Computed values

- Li2O (lithium oxide) [P-62m]: r2SCAN K0 90 GPa [experiment: Li2O (Fm-3m): bulk modulus = 82 GPa (300 K, from elastic constants by inelastic neutron scattering)]
- PIO4 [I-4]: r2SCAN K0 50 GPa
- AgFeS2 (silver iron sulfide) [Pna2_1]: r2SCAN K0 66 GPa
- Mn2NiAl3 [P-3m1]: r2SCAN K0 125 GPa
- BiNi2ScO6 [R3]: r2SCAN+U K0 166 GPa
- Mn2CrOsO6 [R3]: r2SCAN+U K0 202 GPa
- YMgPd [P-62m]: r2SCAN K0 76 GPa
- Sn3Ge [Pmma]: r2SCAN K0 48 GPa
- FrNdCdPo3 [Cmcm]: r2SCAN+rVV10 K0 19 GPa
- ScNi2Pd4 [Cmmm]: PBEsol K0 184 GPa
- Co3NiAlSi3 [P1]: r2SCAN K0 222 GPa
- MgZr2O2N2 [F-43m]: r2SCAN K0 158 GPa
- MgScAlSiN4 [Pc]: r2SCAN K0 178 GPa
- Co2IrSb [I-4m2]: r2SCAN K0 204 GPa
- LuVGe [I4/mmm]: r2SCAN K0 93 GPa
- CoFe2In3AlO10 [R3m]: r2SCAN+U K0 187 GPa